Task: estimate the PET-OMAD-S (machine-learned potential) result for β-AlLi.
Answer: shear modulus (Hill average) 32.25 GPa, Young's modulus (Hill average) 78.74 GPa, elastic constant C11 68.52 GPa, elastic constant C12 36.21 GPa, elastic constant C44 51.08 GPa and Poisson's ratio (Hill average) 0.221

Q: What does GGA-PBEsol give for epsilon-FeSi (space group P213)?
A: The shear modulus (Hill average) is 152.6 GPa, the Young's modulus (Hill average) is 377.9 GPa, the elastic constant C11 is 422.9 GPa, the elastic constant C12 is 149.1 GPa, the elastic constant C44 is 164.1 GPa and the Poisson's ratio (Hill average) is 0.238.
In experiments on FeSi (P213), the shear modulus is 116.5 GPa (ultrasonic interferometry with synchrotron X-rays), the Young's modulus is 310 GPa, the C11 is 346.3 GPa (single crystal, 6.5 K, ultrasonic pulse-echo), the C12 is 113 GPa (single crystal, 300 K) and the C44 is 125.2 GPa (single crystal, 300 K).

Task: estimate the PET-OMAD-S (machine-learned potential) result for Au$_{2}$CuIn (space group P3m1, No. 156).
Answer: shear modulus (Hill average) 22.12 GPa, Young's modulus (Hill average) 62.48 GPa, elastic constant C11 129.9 GPa, elastic constant C12 102.3 GPa, elastic constant C13 111.4 GPa and elastic constant C33 182.6 GPa

Q: What does PET-OMAD-S (machine-learned potential) give for B$_{6}$HfZr$_{2}$ (space group R$\bar{3}$m, No. 166)?
A: The shear modulus (Hill average) is 205.4 GPa, the Young's modulus (Hill average) is 473.3 GPa, the highest zone-centre vibration of the computed cell is 749.4 cm⁻¹, the energy of mixing from HfB2 and ZrB2 in the P6/mmm structure is -0.366 meV/atom, the Poisson's ratio (Hill average) is 0.152 and the longitudinal speed of sound in a polycrystal is 7.970 km/s.